compound & symmetry & method & V/N [Å3/atom] & observed \\
\hline
Tb6Ni2Sn & Immm & r2SCAN & 25.6 & - \\
Hf₄CS & Pnma, No. 62 & r2SCAN & 17.8 & - \\
Er2ScNi2 & P4/mbm & r2SCAN & 19.9 & - \\
InOF & Pbcm & r²SCAN+rVV10 & 12.4 & InOF (Fddd): volume = 12.48 Å³/atom (diffraction) \\
InGaSiTe₄ & I4̄, No. 82 & r2SCAN & 34.8 & - \\
BaAs₄O₆S & P6/mmm, No. 191 & optB86b-vdW & 16.3 & - \\
Ca2PtGe3 & Pmm2 & r2SCAN & 22.4 & Ca2PtGe3 (P6/mmm): volume = 21.75 Å³/atom (diffraction) \\
GaAlS₃ & Cmc2₁, No. 36 & HSE06+D3 & 18.8 & - \\